With GGA-PBE, we obtain for CuAu-ordered GaAlAs₂ a ρ_calc of 4.325 g cm⁻³, a mean NN distance of 2.484 Å, a lattice constant a of 4.062 Å, a c lattice constant of 5.736 Å and an average of the 4 shortest interatomic distances from the As site of 2.486 Å.

Calculations on orthorhombic Sn₃SiC₄ (Amm2) (Imm2 order) with GGA-PBE yield a ρ_calc of 6.051 g cm⁻³, a mean NN distance of 2.042 Å, a lattice constant a of 3.469 Å, a b lattice parameter of 6.948 Å and a c lattice constant of 9.842 Å.

Calculations on orthorhombic CsLiO (Cmcm) with GGA-PBEsol yield a ρ_calc of 3.411 g cm⁻³, a mean NN distance of 2.140 Å and an average of the 2 shortest interatomic distances from the Li site of 1.769 Å.

Calculations on monoclinic Ni₃Cd₃S₄ (Pm) with GGA-PBEsol yield a ρ_calc of 5.545 g cm⁻³, a mean NN distance of 2.275 Å, a lattice constant a of 6.833 Å, a b lattice parameter of 3.939 Å, a c lattice constant of 7.489 Å and a conventional unit-cell parameter β of 107.6 °.

With DFT-LDA, we obtain for copper a ρ_calc of 9.617 g cm⁻³, a mean NN distance of 2.494 Å, a lattice constant a of 3.527 Å and a d_min(Cu–any atom) of 2.494 Å. In experiments on it, the density is 8.93 g/cm³ (fcc) and a = 3.61 Å (fcc, 298 K).

Calculations on tetragonal MoRu (P4/mmm) with GGA-PBEsol yield a ρ_calc of 11.40 g cm⁻³, a mean NN distance of 2.719 Å, a lattice constant a of 2.744 Å, a c lattice constant of 3.810 Å and an average of the 12 shortest interatomic distances from the Ru site of 2.727 Å.

Calculations on Bi2O2Te (I4/mmm) with DFT-LDA yield a ρ_calc of 9.863 g cm⁻³, a mean NN distance of 2.532 Å, a lattice constant a of 3.942 Å, a c lattice constant of 12.52 Å and an average of the 20 shortest interatomic distances from the Te site of 3.618 Å. Experiment gives Bi2O2Te (I4/mmm) a = 3.98, c = 12.7 Å (tetragonal layered).

With GGA-PBE, we obtain for ZrGa8 (I4/mmm) a ρ_calc of 6.541 g cm⁻³, a mean NN distance of 2.907 Å, a lattice constant a of 9.132 Å, a c lattice constant of 3.951 Å and an average of the 12 shortest interatomic distances from the Zr site of 2.972 Å.

Calculations on NaCl-type tin monoselenide with GGA-PBEsol yield a ρ_calc of 6.259 g cm⁻³, a mean NN distance of 2.971 Å, a lattice constant a of 5.942 Å and an average of the 6 shortest interatomic distances from the Se site of 2.971 Å. In the lab, SnSe (Fm-3m) shows a = 6.02 Å (halite, 298 K). In the lab, SnSe (orthorhombic distorted rock salt, Pnma) shows a density of 6.18 g/cm³ (300 K).

Calculations on beta1-trinickel silicide with GGA-PBEsol yield a ρ_calc of 8.174 g cm⁻³, a mean NN distance of 2.448 Å, a lattice constant a of 3.462 Å and an average of the 12 shortest interatomic distances from the Si site of 2.448 Å. Experimentally, it has a density of 7.91 g/cm³ (X-ray) and a = 3.5 Å (L1_2).

Calculations on TiWCo3Al3 (R-3m) with r2SCAN meta-GGA yield a ρ_calc of 7.555 g cm⁻³, a mean NN distance of 2.615 Å, a lattice constant a of 5.453 Å, a c lattice constant of 12.53 Å and an average of the 12 shortest interatomic distances from the W site of 2.671 Å.

Calculations on trigonal Ge₂ScGaTe₅ (P3m1) with rVV10 yield a ρ_calc of 5.606 g cm⁻³, a mean NN distance of 2.864 Å, a lattice constant a of 4.166 Å, a c lattice constant of 17.70 Å and an average of the 6 shortest interatomic distances from the Sc site of 2.950 Å.

With GGA-PBEsol, we obtain for Re2TeMoO12 (P4mm) a ρ_calc of 5.586 g cm⁻³, a lattice constant a of 5.387 Å, a c lattice constant of 8.071 Å and an average of the 6 shortest interatomic distances from the Te site of 2.069 Å.

Calculations on trigonal WVS₂Te₂ (P3m1) with PBE+D3(BJ) yield a ρ_calc of 7.510 g cm⁻³, a mean NN distance of 2.488 Å, a lattice constant a of 3.329 Å, a c lattice constant of 12.77 Å and an average of the 6 shortest interatomic distances from the W site of 2.572 Å.

Calculations on orthorhombic Ta₄Si₃Ge (Cmmm) with DFT-LDA yield a ρ_calc of 11.84 g cm⁻³, a mean NN distance of 2.573 Å, a lattice constant a of 7.024 Å, a b lattice parameter of 9.310 Å, a c lattice constant of 3.777 Å and an average of the 12 shortest interatomic distances from the Ta site of 2.831 Å.

With rev-vdW-DF2, we obtain for monoclinic SnWS₂Se₂ (P2/m) a ρ_calc of 6.455 g cm⁻³, a mean NN distance of 2.509 Å, a lattice constant a of 5.719 Å, a b lattice parameter of 3.483 Å, a c lattice constant of 6.786 Å and a conventional unit-cell parameter β of 93.33 °.